## ZrNb2C3 [P-3m1]
revPBE results
electronic density of states near the Fermi level (within about 0.2 eV): 0.305 states/eV per atom

## ZrSnSe4 [I-4]
SevenNet-0 (machine-learned potential) results
mean atomic volume: 33.5 Å3/atom

## lithium gallium oxide [P4mm]
PBE+D3(BJ) results
remark: doubtful
mean atomic volume: 12.8 Å3/atom
experiment: LiGaO2 (Pna21): volume = 10.75 Å³/atom (diffraction)

## RuCo2NiSi8 [P4/mmm]
GGA-PBEsol results
lattice constant a: 5.346 angstrom
length of lattice vector c: 5.531 angstrom
mass per unit volume: 5.276 g cm⁻³
average distance from each atom to its closest neighbor: 2.317 angstrom
minimum first-shell distance around Co: 2.304 angstrom
longest Co bond length in the first coordination shell: 2.304 angstrom

## Co7ZnO8 [Cm]
r²SCAN results
largest atomic spin magnetic moment: 2.570 Bohr magnetons

## In4NAs2Sb [Pmm2]
r²SCAN results
formation energy from the elements: -0.10 eV/atom

## Pb2HfTiO6 [P4/mmm], at 10 GPa
MACE-MPA-0 (machine-learned potential) results
mean atomic volume: 12.8 Å3/atom

## TaSTe [P-6m2]
rev-vdW-DF2 results
mean atomic volume: 22.5 Å3/atom